Simulation summary

* Ti$_6$N (titanium nitride) (P$\bar{3}$1m, #162): DFT-LDA (remark: doubtful: it includes the strain energy of another functional's geometry) energy of formation -0.64 eV per atom
* ScRuCo$_2$C (scandium ruthenium cobalt carbide) (P4/mmm, #123): PET-OMat-S (machine-learned potential) elastic constant C44 103.1 GPa, Poisson's ratio (Hill average) 0.274, longitudinal speed of sound in a polycrystal 6.765 km/s, transverse speed of sound in a polycrystal 3.776 km/s, elastic Debye temperature 547.5 K
* TaNb$_2$Co$_6$Ga$_3$ intermetallic (Immm, #71): r2SCAN meta-GGA volume 13.0 Å³ per atom
* Si2GeGa (Cm): r2SCAN meta-GGA (remark: doubtful) mean Fermi velocity 8.978 10⁵ m/s
* VZn$_3$ intermetallic (P6$_3$/mmc, #194): vdW-DF-cx density of states within about 0.2 eV of the Fermi level 0.557 states/eV per atom, spin polarisation near the Fermi level 22.46 %, largest spin moment on one atom 0.794 μB
* Ga$_4$NP$_3$ (P3m1, #156): r2SCAN meta-GGA lowest optical phonon at the zone centre (negative if imaginary) 67.91 cm⁻¹
* Mg2HgZnS4 (P3m1): HSE06 hybrid DFT theoretical band gap 2.17 eV
* AgSbSe (C2/m, #12): r²SCAN+D4+SOC volume 25.4 Å³ per atom
* ZnGeO3 (R32), on the lattice of ZnSnO3: HISS theoretical smallest direct gap 3.777 eV
* Sc3Rh2In3 (P-62m): PET-OMAD-S (machine-learned potential) shear modulus (Hill average) 50.55 GPa, Young's modulus (Hill average) 129.4 GPa, elastic constant C11 174.0 GPa, elastic constant C12 73.06 GPa, elastic constant C13 68.40 GPa, elastic constant C33 124.9 GPa
* Sb$_2$Te$_5$ (Fdd2, #43): PET-OMat-S (machine-learned potential) (remark: doubtful: it relaxed to a cell whose proportions differ from the given one's by over 8%) energy of formation 0.01 eV per atom
* HfCoNiSi3 (R3m), +1% biaxial strain in the (0001) plane: r2SCAN meta-GGA lowest optical phonon at the zone centre (negative if imaginary) 107.8 cm⁻¹
* Sr$_2$RuRhGe$_2$ (strontium ruthenium rhodium germanide) (P$\bar{4}$m2, #115): HSE06 hybrid DFT theoretical band gap 0.00 eV
* Nb2VRh (P4/mmm), +1.5% biaxial strain in the (001) plane: DFT (PBEsol) density of states within about 0.2 eV of the Fermi level 0.892 states/eV per atom, mean Fermi velocity 2.982 10⁵ m/s, energy relative to the unstrained cell 6.721 meV/atom, mean in-plane stress, positive in tension 4.534 GPa
* BiSbNb$_2$O$_8$ (I$\bar{4}$, #82): DFT-LDA hole mass (harmonic mean over directions) 1.776 m_e
* Ti$_4$TaAg$_3$ intermetallic (P4/mmm, #123): SG4 density of states within about 0.2 eV of the Fermi level 1.186 states/eV per atom
* wurtzite indium monoantimonide, [1$\bar{1}$00], [0001] shear strain component = +5.4%: r2SCAN meta-GGA (remark: without LO-TO splitting) top optical phonon 176 cm⁻¹ [expt.: unstrained InSb (F-43m): highest zone-centre phonon 184.8 cm⁻¹]
* LaPbO$_2$Cl (P2$_1$/m, #11): DFT (PBEsol) hole mass (harmonic mean over directions) 1.555 m_e
* Cs$_5$K$_3$S$_2$Se$_2$ (Cm, #8), under uniaxial strain of +1.2% in the [100] direction: r2SCAN meta-GGA energy relative to the unstrained cell 0.227 meV/atom, uniaxial stress, positive in tension 0.138 GPa
* Zr3Rh2AuAl3 (P-62m): DFT (PBEsol) volume 17.3 Å³ per atom
* Pb3SnS4 (R-3m), -1.2% biaxial strain in the (0001) plane: HSE06 hybrid DFT theoretical band gap 0.33 eV
* Y$_2$CoGe (yttrium cobalt germanide) (Amm2, #38): HSE06 hybrid DFT density of states within about 0.2 eV of the Fermi level 0.533 states/eV per atom, mean Fermi velocity 3.116 10⁵ m/s
* Sc$_3$FeO (scandium iron oxide) (Pm$\bar{3}$m, #221), (111) in-plane biaxial strain of -1.5%, no out-of-plane cell relaxation: r²SCAN+rVV10 theoretical band gap 0.00 eV
* YGeTe (P4/nmm, #129): DFT (PBEsol) elastic constant C33 99.06 GPa, elastic constant C44 34.08 GPa, Drude plasma energy (mean over directions) 5.185 eV, Drude plasma energy (in the basal plane) 5.899 eV, Drude plasma energy (along c) 3.323 eV, resistivity times mean free path, ρλ (mean over directions) 13.83 10⁻¹⁶ Ω m²
* Ag2CdGeTe2Se2 (C2), -1.5% biaxial strain in the (100) plane: r2SCAN meta-GGA longest distance from Ag to its first shell of neighbours 2.782 Å, strain normal to the (100) plane 2.058 %
* WPtNi$_2$ intermetallic (I$\bar{4}$m2, #119): DFT-LDA volume 12.5 Å³ per atom
* ZnSnN$_2$ (zinc tin nitride) (R3m, #160): DFT (PBEsol) energy of formation 0.05 eV per atom
* ScLiZnAl (F-43m): r2SCAN meta-GGA density of states within about 0.2 eV of the Fermi level 0.350 states/eV per atom, mean Fermi velocity 6.252 10⁵ m/s
* AuSbTe (C2/c, #15): DFT (PBEsol) (remark: without LO-TO splitting) top optical phonon 162 cm⁻¹ [expt.: highest zone-centre phonon 159 cm⁻¹ (micro-Raman)]
* Ca$_4$H$_5$F$_3$ (P$\bar{4}$3m, #215): r²SCANh theoretical band gap 4.53 eV
* Ca$_2$Mg$_2$AgAu$_3$Zn$_2$ (C2, #5): MACE-MPA-0 (machine-learned potential) volume 21.6 Å³ per atom
* Al$_3$P$_2$Sb (I$\bar{4}$m2, #119), (001)-plane biaxial strain: -2%: PBEsol on HSE06 bands+SOC electron mobility at 300 K (mean over directions) 481.4 cm²/(V s), electron mobility at 300 K (in the strained plane, on average) 432.6 cm²/(V s), electron mobility at 300 K (normal to the strained plane) 578.8 cm²/(V s), hole mobility at 300 K (mean over directions) 108.2 cm²/(V s), hole mobility at 300 K (in the strained plane, on average) 143.2 cm²/(V s), hole mobility at 300 K (normal to the strained plane) 38.32 cm²/(V s)